Simulation summary

When a two-dimensional structure of tin hafnium oxide SnHfO₃ (space group R3̄, No. 148) (1 layer) is calculated with LAK, the electron affinity χ is 1.81 eV.
When the (100) surface of Ga₂AlAs₂Sb (space group I4̄m2, No. 119) (6.3 Å film) is calculated with PBE+D3(BJ), the electron affinity χ is 4.73 eV.
We ran HSE06+D4 on the (11-20) surface of Hg4ZnS5 (space group R3m) (8.3 Å film) and found that its electron affinity χ is 4.56 eV.
We ran PBE on the (101̄0) surface of scandium gallium nitride Sc₂GaN₃ (space group P3̄m1, No. 164) (10.9 Å film) and found that its electron affinity χ is 3.26 eV.
We ran HSE06@PBE on the (001) surface of β-Na₃SbS₄ (7.1 Å film) and found that its electron affinity χ is 3.85 eV.
We ran PBEsol on the (112̄0) surface of ordered LiCl₀.₇₅Br₀.₂₅ (space group R3̄m, No. 166) (9.3 Å film) and found that its electron affinity χ is 1.29 eV.
When GeSe (Pnma) is measured, the electron affinity is 4.27 eV (ionisation energy less the band gap). When a two-dimensional structure of orthorhombic GeSe (3 layers) is calculated with LDA, the electron affinity χ is 3.93 eV.
When a two-dimensional structure of Sb₂Te₃ (space group R3̄m, No. 166) (2 layers) is calculated with r2SCAN+rVV10, the electron affinity χ is 4.26 eV.